As measured, C (P63/mmc) at ambient pressure has a volume of 5.56 Å³/atom (diffraction). PBEsol+D3 gives lonsdaleite (carbon) (space group P63/mmc, No. 194) (external pressure of 4 GPa) a cell volume per atom of 5.6 Å3/atom.